DFT results

1. InGaAs2 (R-3m), Si substituting for Ga, 1 in 7: PBEsol lattice parameter a 3.882 angstrom, c 18.82 angstrom, mean dopant–neighbour distance over the 6 closest atoms 2.557 angstrom, relative change in volume per atom -0.505 %
2. HfAuIn (Cmcm): r2SCAN lattice parameter a 3.432 angstrom, lattice parameter b 21.99 angstrom, c 3.425 angstrom, density 12.60 g/cc, average nearest-neighbor distance 2.910 angstrom, min. internuclear distance 2.863 angstrom
3. IrPd7 (Fm-3m): r2SCAN lattice parameter a 7.788 angstrom
4. fergusonite gadolinium niobate, point defect Re_{Nb}, 12.5% Re-doped: PBEsol lattice parameter a 7.014 angstrom, lattice parameter b 11.02 angstrom, c 5.072 angstrom, mean dopant–neighbour distance over the 4 closest atoms 1.887 angstrom, relative change in volume per atom -0.291 %
5. Fe10Si, (100) film, about 10 Å thick: PBEsol lattice parameter a 3.935 angstrom, lattice parameter b 6.080 angstrom, average nearest-neighbor distance 2.380 angstrom, z_max − z_min of the atomic positions 9.432 angstrom
6. ZrFeH (Pmma): r2SCAN (remark: doubtful: the cells may be in different spin or electronic states, so their differences needn't come from the stated change) lattice parameter a 4.639 angstrom, lattice parameter b 3.243 angstrom, c 4.679 angstrom, density 6.988 g/cc
7. SrMgZn2Ge2 (P-3m1): r2SCAN lattice parameter a 4.272 angstrom, c 7.894 angstrom, density 5.164 g/cc, average nearest-neighbor distance 2.682 angstrom, min. internuclear distance 2.491 angstrom
8. AuGaS2 (R-3m): r2SCAN lattice parameter a 3.605 angstrom, c 21.50 angstrom
9. CaZn2GaAl (I-4m2), point defect In_{Zn}, substitution level 1/10: r2SCAN lattice parameter a 4.094 angstrom, c 11.46 angstrom, mean dopant–neighbour distance over the 5 closest atoms 2.723 angstrom, relative change in volume per atom 2.324 %
10. TbTl3 (Pm-3m): PBEsol (remark: not the ground state) lattice parameter a 4.683 angstrom, density 12.48 g/cc, average nearest-neighbor distance 3.312 angstrom, min. internuclear distance 3.312 angstrom; vs lab value: a = 4.682 Å (diffraction)
11. Nb2Fe (I4/mcm): r2SCAN lattice parameter a 6.000 angstrom, c 5.181 angstrom
12. Ag2CdSnS4 (Pm), point defect As_{S} (site 2 of 4), substitution level 1/16: r2SCAN lattice parameter a 6.778 angstrom, lattice parameter b 4.017 angstrom, c 7.304 angstrom, mean dopant–neighbour distance over the 4 closest atoms 2.594 angstrom, relative change in volume per atom 0.152 %
13. Sc6Cu5Zn (Cmmm), point defect Hf_{Sc} (next to 7 Cu, 6 Sc and 1 Zn), substitution level 1/18: r2SCAN lattice parameter a 4.588 angstrom, lattice parameter b 13.78 angstrom, c 6.528 angstrom, mean dopant–neighbour distance over the 14 closest atoms 2.976 angstrom, relative change in volume per atom -0.038 %
14. CaMg3Al8 (P3m1), point defect Ga_{Al} (site 4 of 4), substitution level 1/24: r2SCAN lattice parameter a 5.489 angstrom, c 8.763 angstrom, mean dopant–neighbour distance over the 12 closest atoms 2.953 angstrom, relative change in volume per atom -0.120 %
15. Ag2SnSSe2 (Cm): r2SCAN lattice parameter a 7.355 angstrom, lattice parameter b 12.66 angstrom, c 6.855 angstrom
16. U2RhSi3 (P6/mmm): PBEsol lattice parameter a 8.163 angstrom, c 3.678 angstrom
17. PdNi2P, (010) surface slab, film thickness ~8 Å, plane indexed on the ordered lattice: PBEsol lattice parameter a 3.447 angstrom, lattice parameter b 6.489 angstrom, average nearest-neighbor distance 2.252 angstrom, z_max − z_min of the atomic positions 7.097 angstrom
18. Ga4GeSiO10 (P-1): r2SCAN lattice parameter a 4.850 angstrom, lattice parameter b 5.470 angstrom, c 6.795 angstrom
19. CdHg5STe5 (Cm): r2SCAN lattice parameter a 15.17 angstrom, lattice parameter b 4.570 angstrom, c 12.89 angstrom
20. Sc3GaO (P63/mmc), Al substituting for Ga, 1 in 6: r2SCAN lattice parameter a 6.139 angstrom, c 5.106 angstrom, mean dopant–neighbour distance over the 12 closest atoms 3.085 angstrom, relative change in volume per atom 0.548 %
21. Ti3CrN4 (Pmmm): PBEsol lattice parameter a 2.961 angstrom, lattice parameter b 4.183 angstrom, c 5.855 angstrom
22. WMo3S4Se4 (Imm2), point defect As_{S} (next to 2 Mo and 1 W), 25% As-doped: r2SCAN+rVV10 lattice parameter a 3.258 angstrom, lattice parameter b 25.56 angstrom, c 5.633 angstrom, mean dopant–neighbour distance over the 3 closest atoms 2.546 angstrom, relative change in volume per atom 0.302 %
23. BaN3Cl (P21/m), point defect C_{N} (3-fold site), substitution level 1/18: HSE06 lattice parameter a 4.551 angstrom, lattice parameter b 5.622 angstrom, c 7.937 angstrom, mean distance between the dopant and the closest atom 1.202 angstrom, relative change in volume per atom 0.839 %
24. RhPtCu2 (Cm), Au substituting for Pt, 1 in 9: r2SCAN lattice parameter a 4.643 angstrom, lattice parameter b 2.679 angstrom, c 8.713 angstrom, mean dopant–neighbour distance over the 12 closest atoms 2.698 angstrom, relative change in volume per atom 0.486 %
25. Mg3Cd3S2Te4 (P1), P substituting for S (next to 2 Cd and 2 Mg), 1 in 6: r2SCAN lattice parameter a 4.483 angstrom, lattice parameter b 8.939 angstrom, c 9.671 angstrom, mean dopant–neighbour distance over the 4 closest atoms 2.584 angstrom, relative change in volume per atom 0.223 %
26. Mg3ZnO4 (R3m), N substituting for O (site 1 of 8), 12.5% N: r2SCAN lattice parameter a 2.957 angstrom, c 59.87 angstrom, mean dopant–neighbour distance over the 6 closest atoms 2.129 angstrom, relative change in volume per atom -0.078 %
27. Cr3Si-type Ti3Pt, point defect Mo_{Ti}, substitution level 1/24: r2SCAN lattice parameter a 5.019 angstrom, mean dopant–neighbour distance over the 14 closest atoms 2.911 angstrom, relative change in volume per atom -0.196 %
28. GaAl3PSb3 (Pm), point defect Si_{Al} (site 1 of 3), substitution level 1/12: r2SCAN lattice parameter a 6.927 angstrom, lattice parameter b 4.221 angstrom, c 7.318 angstrom, mean dopant–neighbour distance over the 4 closest atoms 2.553 angstrom, relative change in volume per atom -0.198 %
29. V2HfMoO8 (Cmm2): PBEsol lattice parameter a 6.555 angstrom, lattice parameter b 6.674 angstrom, c 5.846 angstrom, density 6.549 g/cc, average nearest-neighbor distance 1.942 angstrom, min. internuclear distance 1.902 angstrom
30. beta-diniobium carbide, point defect Ce_{Nb}, substitution level 1/18: r2SCAN lattice parameter a 5.480 angstrom, c 4.989 angstrom, mean dopant–neighbour distance over the 3 closest atoms 2.394 angstrom, relative change in volume per atom 2.565 %
31. BaMg2As2O8 (R-3), Sn substituting for As, 1 in 8: r2SCAN lattice parameter a 5.055 angstrom, c 22.93 angstrom, mean dopant–neighbour distance over the 4 closest atoms 1.952 angstrom, relative change in volume per atom -0.041 %
32. UIr2Ge2 (I4/mmm), point defect Pt_{Ir}, substitution level 1/10: PBEsol (remark: not the ground state) lattice parameter a 4.053 angstrom, c 10.40 angstrom, mean dopant–neighbour distance over the 4 closest atoms 2.491 angstrom, relative change in volume per atom 0.179 %